DFT results

In experiments on Cu3Sn (Cmcm), a = 5.52, b = 47.79, c = 4.333 Å (293 K, diffraction, on the paper's own axes). epsilon-Cu3Sn (space group Cmcm, No. 63) was studied in DFT (PBE), where its lattice constant a equals 5.567 angstrom, its unit-cell edge length b equals 48.707 angstrom and its cell length c equals 4.317 angstrom. Within HSE06+D3, CsCl-type NH4Cl (space group P-43m, No. 215) is found to have a lattice constant a of 3.808 angstrom. When CdTeO3 (Pnma) is measured, a = 7.458, b = 14.522, c = 11.046 Å (293 K, diffraction, on the paper's own axes). Within rev-vdW-DF2, beta-CdTeO3 is found to have a lattice constant a of 7.436 angstrom, a unit-cell edge length b of 14.535 angstrom and a cell length c of 11.111 angstrom. Measurements on YbCl2 (Pbca) find a = 6.7, b = 13.18, c = 6.96 Å (diffraction, on the paper's own axes). Within DFT (PBEsol), YbCl2 (space group Pbca, No. 61) is found to have a lattice constant a of 6.565 angstrom, a unit-cell edge length b of 12.821 angstrom and a cell length c of 6.815 angstrom. In experiments on Ru2TiSi (Fm-3m), a = 5.96 Å (L2_1, powder, XRD Rietveld refinement). Ru2TiSi (space group Fm-3m) was studied in MS2, where its lattice constant a equals 5.952 angstrom. When IrSn2 (Fm-3m) is measured, a = 6.338 Å (fluorite type). Within DFT (PBEsol), IrSn2 (space group Fm-3m) is found to have a lattice constant a of 6.347 angstrom. Experimentally, CsPbCl3 (Pm-3m) has a = 5.605 Å (cubic). cubic CsPbCl3 was studied in r2SCAN0, where its lattice constant a equals 5.670 angstrom. ZrPt (space group Cmcm, No. 63) was studied in DFT (PBE), where its lattice constant a equals 3.446 angstrom, its unit-cell edge length b equals 10.419 angstrom and its cell length c equals 4.315 angstrom. Experimentally, Cr3Ga (Pm-3n) has a = 4.64 Å (Cr3Si type). Within HSE06+D3, A15 Cr3Ga is found to have a lattice constant a of 4.891 angstrom. Measurements on C (P63/mmc) find a = 2.461, c = 6.709 Å (graphite, undoped, well-annealed natural graphite). Within rev-vdW-DF2, graphite (C) (space group P63/mmc, No. 194) is found to have a lattice constant a of 2.465 angstrom and a cell length c of 6.654 angstrom. In experiments on SrFe12O19 (P63/mmc), a = 5.886, c = 23.054 Å (293 K, diffraction). magnetoplumbite-type SrFe12O19 was studied in hybrid DFT (HSE06), where its lattice constant a equals 5.879 angstrom and its cell length c equals 23.030 angstrom. When ThOS (P4/nmm) is measured, a = 3.95, c = 6.74 Å. Within optB86b-vdW, ThOS (space group P4/nmm, No. 129) is found to have a lattice constant a of 3.963 angstrom and a cell length c of 6.757 angstrom. When LaAu (Pnma) is measured, a = 7.605 Å (single crystal, 295 K, single-crystal X-ray diffraction, on the paper's own axes). Within r2SCAN+D4, LaAu (space group Pnma, No. 62) is found to have a lattice constant a of 7.606 angstrom, a unit-cell edge length b of 4.855 angstrom and a cell length c of 5.915 angstrom. Experimentally, CoP3 (Im-3) has a = 7.707 Å (skutterudite, 298 K). Within optB86b-vdW, CoP3 (space group Im-3) is found to have a lattice constant a of 7.705 angstrom. In experiments on Cs3Bi2I6Cl3 (P-3m1), a = 8.244, c = 10.034 Å (trigonal layered <111> halide perovskite, 300 K, synchrotron powder XRD refinement). Cs3Bi2I6Cl3 (space group P-3m1, No. 164) was studied in DFT (PBEsol), where its lattice constant a equals 8.187 angstrom and its cell length c equals 9.927 angstrom. As measured, RuP2 (Pnnm) has a = 5.117, b = 5.891, c = 2.871 Å (diffraction, on the paper's own axes). Within AM05, marcasite RuP2 is found to have a lattice constant a of 5.097 angstrom, a unit-cell edge length b of 5.858 angstrom and a cell length c of 2.850 angstrom. In experiments on Be2C (Fm-3m), a = 4.34 Å (CaF2 type). antifluorite Be2C was studied in r2SCAN+rVV10, where its lattice constant a equals 4.318 angstrom. As measured, Sn2Ta2O7 (Fd-3m) has a = 10.48 Å (diffraction). pyrochlore Sn2Ta2O7 was studied in DFT (PBEsol), where its lattice constant a equals 10.600 angstrom. When TiF3 (R-3c) is measured, a = 5.44, c = 13.61 Å (VF3 type). rhombohedral TiF3 was studied in revPBE+D3, where its lattice constant a equals 5.413 angstrom and its cell length c equals 13.728 angstrom. In the lab, LuSi (Cmcm) shows a = 4.15, c = 3.75 Å (on the paper's own axes). Within rev-vdW-DF2, LuSi (space group Cmcm, No. 63) is found to have a lattice constant a of 4.130 angstrom, a unit-cell edge length b of 10.225 angstrom and a cell length c of 3.743 angstrom. Experimentally, HgSO4 (Pmn21) has a = 6.572, b = 4.778, c = 4.812 Å (diffraction, on the paper's own axes). HgSO4 (space group Pmn21, No. 31) was studied in hybrid DFT (HSE06), where its lattice constant a equals 6.582 angstrom, its unit-cell edge length b equals 4.864 angstrom and its cell length c equals 4.910 angstrom. As measured, TbB2 (P6/mmm) has a = 3.28, c = 3.86 Å (hexagonal). AlB2-type TbB2 was studied in DFT (r2SCAN), where its lattice constant a equals 3.304 angstrom and its cell length c equals 3.901 angstrom. As measured, Sr(N3)2 (Fddd) has a = 6.12, b = 11.546, c = 11.826 Å (single crystal, single-crystal X-ray diffraction, on the paper's own axes). Within HSEsol, Sr(N3)2 (space group Fddd) is found to have a lattice constant a of 6.061 angstrom, a unit-cell edge length b of 11.463 angstrom and a cell length c of 11.724 angstrom. Measurements on USi3 (Pm-3m) find a = 4.03 Å (cubic, X-ray diffraction). USi3 (space group Pm-3m, No. 221) was studied in optB88-vdW, where its lattice constant a equals 4.059 angstrom.